DFT results

Q: What does r²SCAN give for CaCdGe (P-62m, hexagonal) (cell parameters taken from CaCdSn)?
A: The density of states within about 0.2 eV of the Fermi level is 0.097 states/eV per atom.

Task: estimate the r²SCAN result for MoNi3 (Pmmn, orthorhombic).
Answer: density 9.768 g/cm³, mean distance to the nearest neighbour 2.482 Å, lattice constant a 4.202 Å, lattice constant b 4.978 Å, lattice constant c 4.421 Å and mean distance from the Mo site to its 12 nearest neighbours 2.542 Å
Experimentally, MoNi3 (Pmmn) has a = 4.228, b = 5.064, c = 4.448 Å (diffraction, on the paper's own axes).

Task: estimate the PBE result for Cs3PdF5 (P4/mbm, tetragonal).
Answer: formation energy -2.27 eV/atom

Task: estimate the optB88-vdW result for NbCo2 (P6422) (at 4.5 GPa).
Answer: magnetic moment 0.10 μB/atom

Task: estimate the r2SCAN+D3(BJ) result for Sb2STe2 (Cm) (at 3 GPa).
Answer: longest distance from Sb to its first shell of neighbours 3.150 Å and change in volume -9.826 %

Q: What does PBE give for Ba2Mn3As2O2 (I-4m2, tetragonal) (-2% uniaxial strain parallel to [110])?
A: The density of states within about 0.2 eV of the Fermi level is 0.394 states/eV per atom and the largest spin moment on one atom is 3.652 μB.

Q: What does PBE give for LiCr2InF8 (I422, tetragonal) (+2.4% (001) biaxial strain)?
A: The lattice constant a is 5.421 Å, the lattice constant c is 10.31 Å, the density is 4.141 g/cm³, the mean distance to the nearest neighbour is 2.042 Å, the shortest distance from In to its first shell of neighbours is 2.252 Å and the longest distance from In to its first shell of neighbours is 2.252 Å.

Q: What does PBEsol give for PdNiAg2 (Pmmm, orthorhombic) (AFM stacking of FM (100) layers)?
A: The magnetic moment is 0.00 μB/atom.

Q: What does PBE give for orthorhombic-I hafnium oxide (Pbca, orthorhombic)?
A: The theoretical band gap is 4.08 eV.
In experiments on HfO2 (amorphous), the band gap is 5.7 eV (electron energy loss spectroscopy).

Q: What does MACE-MPA-0 (machine-learned potential) give for Pt2PdRuGe2Si2 (Pm, monoclinic) (remark: without LO-TO splitting)?
A: The highest zone-center phonon is 349 cm-1.

Task: estimate the PBE+SOC result for CaMgAsCl (Pmm2, orthorhombic).
Answer: volume 24.7 Å³/atom

Task: estimate the LDA result for YScN2 (P4/mmm, tetragonal).
Answer: formation energy -2.11 eV/atom